Computed values

At the vdW-DF-C09 level, zinc blende SiGe (P = 4 GPa) shows a volume of 20.8 Å3/atom. According to DFT (PBEsol), HfZrTi2O8 (C222) (+1.2% uniaxial strain along [001]) has a volume of 12.7 Å3/atom. According to rigid-ion Morse (force field), calcium magnesium oxide (P4/mmm, tetragonal) has a volume of 12.0 Å3/atom. According to DFT (PBE), sodium lutetium sulfide (R-3m, rhombohedral) has a volume of 22.0 Å3/atom. Experimentally, it has a volume of 21.49 Å³/atom (293 K, diffraction). According to non-SCC DFTB (tight binding), silicon carbide (P-6m2, hexagonal) has a volume of 11.6 Å3/atom. Measurements on SiC (27-layer polytype, R3m) find a volume of 10.34 Å³/atom (diffraction). According to DFT (PBEsol), SrHfC3N6 (R3, rhombohedral) has a volume of 15.9 Å3/atom. According to MACE-MPA-0 (machine-learned potential), L12 ScPd3 has a volume of 16.4 Å3/atom. In the lab, it shows a volume of 15.79 Å³/atom (diffraction). According to PET-OMAD-S (machine-learned potential), AuAgGa4 (Pmn21) (-0.8% biaxial strain in the (010) plane) (remark: doubtful: it relaxed to a cell whose proportions differ from the given one's by over 8%) has a volume of 17.3 Å3/atom.